HfPtGe in P-62m; DFT (PBEsol); atomic volume 16.7 Å^3/atom
cadmium tin oxide (CdSnO₂) in P2₁/m; DFT (r2SCAN); atomic volume 16.3 Å^3/atom
alpha′-Ag3In in Pm-3m; DFT (r2SCAN); atomic volume 18.4 Å^3/atom [observed: volume = 17.79 Å³/atom (diffraction)]
Ga₆N₃PAs₂ in P31m; DFT (r2SCAN); atomic volume 16.4 Å^3/atom
ordered Ba₀.₂₅Sr₀.₇₅Ir in Pm; PET-OMat-S (machine-learned potential); atomic volume 29.3 Å^3/atom
BeGeSb₂ in I4̄2d; DFT (PBEsol); atomic volume 24.9 Å^3/atom
Sc₄ZrRu₅ intermetallic in P4/mmm; MACE-MPA-0 (machine-learned potential); atomic volume 16.9 Å^3/atom
ordered InTe₀.₇₅S₀.₂₅ in Pm; DFT (r2SCAN) (remark: doubtful: it relaxed to a cell whose proportions differ from the given one's by over 8%); atomic volume 31.6 Å^3/atom